Calculated properties

| crystal | system | functional | cell volume per atom [A^3/atom] | measured |
|---|---|---|---|---|
| AlB2-type MgB2 | +3% uniaxial strain along [1-100] | r2SCAN | 9.8 | unstrained MgB2 (P6/mmm): volume = 9.68 Å³/atom (diffraction) |